DFT results

Crystal; Symmetry; System; Theory; Remark; Result; experiment
MgO6Sn5; P4mm; -; SevenNet-0+D3(BJ) (machine-learned potential); -; "shear modulus (Hill average) 11.85 GPa; Young's modulus (Hill average) 30.67 GPa; elastic constant C11 82.98 GPa; elastic constant C12 67.06 GPa; elastic constant C13 2.52 GPa; elastic constant C33 15.40 GPa"; -
ordered Mg0.5Zn0.5O; Pm; (010) biaxial strain, ε = +2%; DFT (PBEsol); -; "hole mass (harmonic mean over directions) 0.869 m_e; energy relative to the unstrained cell 5.112 meV/atom; mean in-plane stress, positive in tension 3.699 GPa"; -
InLiO; P4222; -; DFT (PBE); -; "lattice constant a 6.460 Å; lattice constant c 4.974 Å; density 4.408 g/cm³; mean distance to the nearest neighbour 1.979 Å; shortest distance from In to its first shell of neighbours 2.299 Å; longest distance from In to its first shell of neighbours 2.299 Å"; -
rhombohedral LaAlO3; R-3c; -2% biaxial strain in the (0001) plane; PET-MAD-S 1.6 (machine-learned potential); doubtful; volume 10 Å³ per atom; unstrained LaAlO3 (R-3c): volume = 10.85 Å³/atom (diffraction)
P2Sc; P6/mmm; -; DFT (PBEsol); -; volume 16 Å³ per atom; -
rhombohedral In2O3; -; ε_[0001] = -1.5%, uniaxial; DFT (PBEsol); doubtful; hole mass (harmonic mean over directions) 3.024 m_e; -
Cd2EuSb2; P-3m1; pressure: 6 GPa; r2SCAN meta-GGA; -; largest spin moment on one atom 6.863 μB; -
Sc2InGaSe6; R3; -1% biaxial strain in the (0001) plane; DFT (PBEsol); doubtful: the gap is so narrow that the bands may be inverted; hole mass (harmonic mean over directions) 0.467 m_e; -
MgZn3O4; Pmm2; -; GW (G0W0@PBE); -; calculated smallest direct gap 2.290 eV; MgZn3O4 (alloy, P63mc): band gap = 3.83 eV (film, optical absorption)
Fe2InO4; R-3m; -; DFT (PBEsol); -; "density of states within about 0.2 eV of the Fermi level 0.528 states/eV per atom; spin polarisation near the Fermi level -86.88 %; largest spin moment on one atom 3.812 μB"; -
CdCl8Li6; Fm-3m; -; DFT (PBEsol); -; volume 18 Å³ per atom; -
MgCdZn2S4; P3m1; -1% biaxial strain in the (0001) plane; DFT (PBEsol); -; volume 21 Å³ per atom; -
wurtzite ClLi; -; under uniaxial strain of +1.6% in the [0001] direction, other dimensions fixed; PBE0; -; calculated band gap 8.0 eV; unstrained ClLi (rock-salt, Fm-3m): band gap = 9.5 eV (approximate)
CrGe3La; P63/mmc; (0001) in-plane biaxial strain of -3%, no out-of-plane cell relaxation; r²SCAN+rVV10; -; "density of states within about 0.2 eV of the Fermi level 0.368 states/eV per atom; spin polarisation near the Fermi level 27.25 %; largest spin moment on one atom 2.262 μB"; unstrained CrGe3La (hexagonal perovskite, P63/mmc): ordered moment = 1.4 μB (for Cr, 5 K, neutron powder diffraction)
WMo3Te8; Pmm2; -; DFT-LDA; doubtful; mean electron mass 0.54 electron masses; -
ordered Sn0.75Ge0.25O2; Pmmm; -; DFT (PBEsol); -; mean electron mass 0.18 electron masses; -